Calculations on Ge1 Hf2 O8 Sn1 in Pm, #6 with PBE yield a formation energy per atom of -2.5 eV/atom.
With vdW-DF, we obtain for carbon-site boron (B_C) (site 1 of 2) in C1 Hf1 Mo1 in P31m, #157 (site fraction 1/9) a density of states within about 0.4 eV of the Fermi energy of 0.542 states/eV per atom.
With PBE+D3(BJ), we obtain for Cd1 Se2 Te2 Zn3 in Cmm2, #35 a direction-averaged hole mass mh (harmonic mean) of 0.183 m₀.
Calculations on a neutral palladium-on-nickel antisite defect (Pd_Ni) in Ni1 Pd1 Si2 in Pmn2₁, #31 (32-atom host supercell) with r2SCAN yield a density of states within about 0.4 eV of the Fermi energy of 0.273 states/eV per atom.
With PW91, we obtain for a free-standing 2D crystal of Hf1 S2 Sn1 Te2 a density of states within about 0.4 eV of the Fermi energy of 0.234 states/eV per atom.
Calculations on GeSiC in Imm2 with PBE+D3(BJ) yield a V/N of 14 Å³/atom.
With HSE06@PBE, we obtain for a sheet of 3R-MoSSe in R3m (2 layers) a calculated energy gap of 1.4 eV. As measured, MoSSe (P3m1) has an optical gap of 1.78 eV (film, 1 layer, 0 K, photoluminescence of the neutral exciton).
With PBE, we obtain for oxygen-site chlorine (Cl_O) (next to 2 Zr) in Ba2 Nb1 O6 Zr1 in P4/mmm, #123 (8.33% Cl doping) a density of states within about 0.4 eV of the Fermi energy of 0.266 states/eV per atom.
Calculations on La1 O8 Si2 Ta1 in I4̄m2, #119 with SevenNet-0 (machine-learned potential) yield a V/N of 12 Å³/atom.
With PBE, we obtain for pyrite PtP₂ (remark: doubtful: it includes the strain energy of another functional's geometry) a formation energy per atom of -0.7 eV/atom.
With WC, we obtain for nitrogen-site selenium (Se_N) (site 2 of 4) in Al1 As2 Ga5 N4 in P3m1, #156 (site fraction 1/12) (remark: doubtful: it includes the strain energy of another functional's geometry) a ΔE_sub of 0.3 eV.
Calculations on the (100) face of La1 Si2 Ti1 in Pmn2₁, #31 (slab thickness = 9.3 Å) with LDA yield a work function Φ of 3.4 eV.